DFT results

PZT 50/50 [Pmm2] (-1% (100) biaxial strain) was studied in PBE, where its calculated smallest direct gap equals 2.334 eV.

Within HSE06@PBE, a 2D form of AlNbAs₂Br₂ is found to have a calculated smallest direct gap of 1.381 eV.

Al₄PAs₃ [Pmm2] (under biaxial strain of +3% in the (001) plane, other dimensions fixed) was studied in HSE06@PBE, where its calculated smallest direct gap equals 2.020 eV.

YScInN₃ [P3m1] was studied in LDA, where its calculated smallest direct gap equals 1.907 eV.

O3-LCO was studied in GW (G0W0 from PBEsol), where its calculated smallest direct gap equals 1.886 eV.

Hf₅S₃Se₇ [Cm] was studied in HSE06@PBE, where its calculated smallest direct gap equals 1.342 eV.

Within PBEsol, chalcopyrite magnesium silicon nitride is found to have a calculated smallest direct gap of 3.560 eV. As measured, MgSiN2 (Pna21) has a smallest direct gap of 6.35 eV (film, optical transmittance).

Within PBE0@PBE, BaPbZr₂O₆ [P4/mmm] (-4.5% [110] uniaxial strain) is found to have a calculated smallest direct gap of 5.511 eV.

Within HSE06, HfSSe [P3m1] is found to have a calculated smallest direct gap of 2.438 eV.

Within optB88-vdW, TiSiC2 [P3m1] (+3% biaxial strain in the (0001) plane, other dimensions held) is found to have a calculated smallest direct gap of 1.436 eV.

Within HSE06@PBE, Al₂PSb [R3m] (-2% [0001] uniaxial strain) is found to have a calculated smallest direct gap of 1.016 eV.

Within HSE06@PBE, LiNbO3 [C2/m] is found to have a calculated smallest direct gap of 5.731 eV. Measurements on LiNbO3 (R3c) find a smallest direct gap of 4.12 eV (optical absorption).

Within HSE06, a sheet of WMoSe4 is found to have a calculated smallest direct gap of 2.119 eV.

Within GW (G0W0 from PBE), boron nitride [P6̄m2] (under biaxial strain of +3% in the (0001) plane, other dimensions fixed) is found to have a calculated smallest direct gap of 5.772 eV. As measured, BN (hexagonal layered, P63/mmc) has a smallest direct gap of 6.36 eV (film, 300 K, photocurrent excitation spectroscopy).

akimotoite (magnesium metasilicate) [R3̄] (-1.5% (0001) biaxial strain) was studied in HSE06+D3(BJ)-ATM, where its calculated smallest direct gap equals 8.451 eV. Experimentally, unstrained MgSiO3 (enstatite, Pbca) has a band gap of 8.8 eV (300 K, normal-incidence specular reflectance).

GaAlSb2 [Pmc21] was studied in MS2, where its calculated smallest direct gap equals 0.729 eV.

MgSn5O6 [Cm] was studied in r2SCAN+D3(BJ), where its calculated smallest direct gap equals 1.515 eV.

Ga₃AlAs₃Sb [Amm2] was studied in HSE06@PBE, where its calculated smallest direct gap equals 0.954 eV.

Within r²SCAN, cubic K2PtBr6 [Fm-3m] is found to have a calculated smallest direct gap of 1.337 eV.

SnSi2O6 [C222] was studied in HSE06@PBE, where its calculated smallest direct gap equals 4.988 eV.

Cs2AgBiCl6 [Fm-3m] (on the lattice of Cs2AgInCl6) was studied in optB88-vdW, where its calculated smallest direct gap equals 2.711 eV.

Within PBE, GeMgSeTe [P4/mmm] (remark: doubtful: the gap is so narrow that the bands may be crossed or inverted) is found to have a calculated smallest direct gap of 0.043 eV.

Within PBEsol, Y₂HfTiO₇ [Cm] (-0.5% (100) biaxial strain) is found to have a calculated smallest direct gap of 4.338 eV.

H₄MgO₂BrCl [Cm] was studied in HSE06, where its calculated smallest direct gap equals 5.736 eV.

Al₃PAs₂ [I4̄m2] (-2.25% [100] uniaxial strain) was studied in GW (G0W0 from PBE), where its calculated smallest direct gap equals 2.384 eV.

Within HSE06, zinc-blende ScN [F-43m] (at 4.5 GPa) is found to have a calculated smallest direct gap of 3.658 eV. Measurements on ScN (rock-salt, Fm-3m) at ambient pressure find a smallest direct gap of 2.1 eV.

WMo₃O₁₂ [Pm] (-1.5% (001) biaxial strain) was studied in PBE, where its calculated smallest direct gap equals 1.937 eV.

Na₂Mg₂CS [P4mm] (-1.5% (001) biaxial strain) was studied in HSE06@PBE, where its calculated smallest direct gap equals 1.692 eV.

Within GW (G0W0 from PBE), stishovite (silicon dioxide) [P4₂/mnm] is found to have a calculated smallest direct gap of 7.862 eV. When SiO2 (P42/mnm) is measured, the optical gap is 8.75 eV (single crystal, 290 K, optical absorption threshold).

Within PBE+D3(BJ), MoW3S8 [Imm2] is found to have a calculated smallest direct gap of 1.518 eV. In experiments on Mo0.25W0.75S2 (alloy, P63/mmc), the optical gap is 1.9 eV (1 layer, reflectance contrast at room temperature).

Within HSE06@PBE, dihydrogen selenide [P4₂nm] is found to have a calculated smallest direct gap of 4.606 eV.

anatase TiO2 [I41/amd] (+2% biaxial strain in the (001) plane, other dimensions held) was studied in GFN1-xTB (tight binding), where its calculated smallest direct gap equals 1.755 eV. In experiments on unstrained TiO2 (anatase, I41/amd), the smallest direct gap is 3.5 eV.